{"compound": "CoPtSi2", "space_group": "Pmc2_1", "system": "shear strain of +2.25% between the [100] and [010] directions", "method": "DFT (PBEsol)", "N(E) within ~0.2 eV of E_F [states/eV per atom]": 0.231, "strain energy [meV atom⁻¹]": 2.618, "shear stress τ [GPa]": 2.838}
{"compound": "BaSrMo2O6", "space_group": "P4/mmm", "method": "PET-OMat-S (machine-learned potential)", "mean atomic volume [Å^3/atom]": 14}
{"compound": "Na3Au", "space_group": "Fm-3m", "method": "DFT (PBEsol)", "mean atomic volume [Å^3/atom]": 24}
{"compound": "LaYO3", "space_group": "P3m1", "method": "GW (G0W0 from PBE)", "theoretical band gap E_g [eV]": 5.7}
{"compound": "Fe2CoPd3Ni2", "space_group": "Pmmm", "method": "MACE-MPA-0 (machine-learned potential)", "lowest ω_opt(Γ) (< 0 if imaginary) [1/cm]": 110.5}
{"compound": "WMo3S8", "space_group": "P63/mmc", "method": "DFT-LDA", "remark": "doubtful: it includes the strain energy of another functional's geometry", "heat of formation [eV/atom]": -1.1}
{"compound": "InS", "space_group": "R3m", "system": "keeping the InSe lattice", "experiment": "unstrained InS (Pnnm): smallest direct gap 2.44 eV (single crystal, 300 K, optical measurements)", "method": "DFT-LDA", "theoretical E_g^dir [eV]": 0.151}
{"compound": "CuGaSeTe", "space_group": "P4/mmm", "method": "DFT (PBE)", "mean atomic volume [Å^3/atom]": 21}